Crystal, Symmetry, System, Theory, Remark, Result, lab value
ordered Sc0.8In0.2N, C2/m, -, PBE, -, electron effective mass 0.42 m_e, -
SrAuSi3, I4mm, "neutral vacant Sr site, 25-atom cell", r2SCAN, -, DOS near EF (about ±0.4 eV) 0.309 states/eV per atom, -
Ag2In3, P-3m1, "(0001) surface plane, 11.7 Å film", PBEsol, -, calculated Eg 0.00 eV, -
Mg2Cd, Cmcm, "(001) surface plane, 7.6 Å film", PBE, -, DOS near EF (about ±0.2 eV) 0.455 states/eV per atom, -
NbW2S4Se2, Cm, "sheet, 2 layers", r2SCAN+rVV10, doubtful, WF 5.98 eV, -
GaB3Sb4, P-43m, -, LDA, -, cell volume per atom 19.8 Å^3/atom, -
tetragonal YC2, I4/mmm, "(100) surface plane, 3.6 Å film", PBEsol, -, calculated Eg 0.00 eV, "bulk YC2 (I4/mmm): band gap = 0 eV (a metal, no gap)"
Al2AsSb, R3m, "(11-20) surface, 10.5 Å film", PBE, doubtful: it includes the strain energy of another functional's geometry, surface energy per unit area 0.55 J/m2, -
ordered ZnS0.5Se0.5, R3m, "(11-20) surface plane, 5.8 Å film", SevenNet-0 (machine-learned potential), -, surface energy per unit area 0.39 J/m2, -
TaPtS3Se, Pm, -, LDA, -, calculated Eg 0.00 eV, -
ordered AlP0.25Sb0.5As0.25, Pmm2, -, PBEsol, doubtful, static dielectric constant κ 12.7, -
ordered Hf0.25Zr0.5Ti0.25Si, Pm, "substitutional Ta impurity at the Zr site (site 1 of 2), 25% Ta", PBEsol, -, DOS near EF (about ±0.4 eV) 0.349 states/eV per atom, -